CuAu-ordered CuAlSe2 [P-4m2] by r2SCAN+rVV10 → V/N 21.3 Å³ per atom [experiment: CuAlSe2 (I-42d): volume 21.54 Å³/atom (diffraction)]
TiB$_{3}$O$_{6}$ [C2/c, monoclinic] by r²SCAN → density ρ 3.33 g/cm^3, signed distance to the hull of all other phases (positive above) 199 meV per atom, atomisation energy per atom 6.55 eV per atom
(21$\bar{3}$1) Ca$_{2}$Ag$_{17}$ surface [R$\bar{3}$m, rhombohedral] by r²SCAN → surface energy γ 0.90 J/m2
(10$\bar{1}$0) Cd(SH)Cl surface [P6$_{3}$mc, hexagonal] by r2SCAN+rVV10 → semi-local DFT electron affinity (EA) 3.30 eV, E$_{vac}$ − E$_{VBM}$ (semilocal DFT) 6.27 eV
Ni$_{2}$P (dinickel phosphide) [Fm$\bar{3}$m, cubic], (1 1 1) facet, slab: large by RPBE → adsorption energy of COOH calculated with the RPBE functional -0.11 eV, adsorption energy of HCOO calculated with the RPBE functional -0.82 eV, RPBE adsorption energy difference (COOH minus HCOO) 0.71 eV
TaIrSn [P42/mmc] by r2SCAN, harmonic → lowest zone-center optical phonon frequency from r2SCAN (imaginary modes shown as negative) 23 1/cm, highest Γ-point phonon frequency without LO-TO splitting (r2SCAN) 232 1/cm, ω$_{min}$ at cell-doubling q-points (r2SCAN, negative if imaginary) 11 1/cm, r2SCAN most negative phonon frequency (0 if no imaginary modes) 0 1/cm, maximum phonon frequency (r2SCAN) 232 1/cm, r²SCAN mean phonon frequency 153 1/cm
Tl$_{2}$TaO$_{4}$ [I4/mmm, tetragonal] by r²SCAN → density ρ 10.03 g/cm^3, signed distance to the hull of all other phases (positive above) 165 meV per atom, atomisation energy per atom 5.18 eV per atom, electronic density of states at the Fermi level N(E$_{F}$) 0.41 per eV per atom
Cs$_{5}$As$_{3}$O$_{10}$ [C2/c, monoclinic] by r2SCAN+rVV10 → rigidity modulus 11 GPa, Young's modulus (Y) 29 GPa
Sc$_{7}$IrMo$_{8}$O$_{32}$ [P1, triclinic] by r2SCAN+U → rigidity modulus 94 GPa, Young's modulus (Y) 246 GPa
Zr$_{4}$Ta$_{4}$N$_{11}$ [C2/m, monoclinic] by r²SCAN → V/N 12.6 Å³ per atom
MnPd$_{5}$Cd$_{4}$ [P2/m, monoclinic] by r²SCAN → rigidity modulus 46 GPa, Young's modulus (Y) 123 GPa
BaCa7Cu8N8 [I-4m2] by HSE06 → computed band gap 1.15 eV
Zr$_{2}$BeGe$_{2}$SiSe [P4/nmm, tetragonal] by r²SCAN → V/N 17.0 Å³ per atom
IrHgIn$_{2}$ [P4$_{2}$/mnm, tetragonal], neutral Hg-site vacancy (VHg), Hg-rich by r2SCAN+rVV10 → formation energy 1.46 eV
Y$_{2}$Co$_{3}$Si$_{6}$ [P$\bar{3}$m1, trigonal] by r2SCAN, from the Fermi surface → directionally averaged Drude plasma energy 3.49 eV
MgCdAlSi$_{2}$N$_{5}$ [I$\bar{4}$2d, tetragonal] by HSE06 → V/N 10.9 Å³ per atom
Ag$_{15}$Cd$_{8}$SnGe$_{8}$BSe$_{31}$ [P1, triclinic] by HSEsol → heat of formation -0.32 eV per atom
NaY2OF5 [P3m1], (10-11) surface by r²SCAN → surface energy γ 0.52 J/m2
(0001) Cu$_{3}$Be$_{8}$Si surface [P3m1, trigonal], slab: large by r²SCAN → r²SCAN adsorption energy of Cl -1.90 eV, r²SCAN adsorption energy of OH -2.25 eV, atomic chlorine adsorption energy minus OH adsorption energy from the r²SCAN meta-GGA 0.35 eV
Li31MnO8SeCl15 [Cm] by r²SCAN → density ρ 2.23 g/cm^3, signed distance to the hull of all other phases (positive above) 31 meV per atom, atomisation energy per atom 3.70 eV per atom
AgTa$_{4}$S$_{8}$ [P3m1, trigonal] by r²SCAN → V/N 20.8 Å³ per atom
SrPdO$_{3}$ [Pnma, orthorhombic] by HSE06 → computed band gap 1.27 eV
LaV2N4 [Cmcm] by r²SCAN → V/N 10.9 Å³ per atom
(0 0 1) CoNi$_{15}$Cu$_{4}$ surface [Cmme, orthorhombic] by RPBE → oxygen adsorption energy calculated with the RPBE functional 0.16 eV, adsorption energy of CO calculated with the RPBE functional -1.50 eV, RPBE ΔΔE_ads (O − CO) 1.66 eV